Computed values

InAlPAs in P3m1 (+1.5% uniaxial strain along [11-20]) was studied in DFT (PBE), where its computed band gap E<sub>g</sub> equals 0.57 eV.

Within DFT (PBE), ZrRu in Pm-3m, #221 (lattice fixed to that of TiRu) is found to have a computed band gap E<sub>g</sub> of 0.00 eV.

Within GLLB-SC, ordered Ga<sub>0.75</sub>Al<sub>0.25</sub>N in P3m1, #156 (biaxially strained by +0.5% in the (0001) plane) is found to have a computed band gap E<sub>g</sub> of 3.99 eV. When Ga0.75Al0.25N (alloy, P63mc) is measured, the band gap is 3.95 eV (film, 106 nm, 300 K, spectroscopic ellipsometry).

ordered Ge<sub>0.25</sub>Si<sub>0.75</sub> in P3m1, #156 was studied in GW (G0W0 from LDA), where its computed band gap E<sub>g</sub> equals 0.83 eV.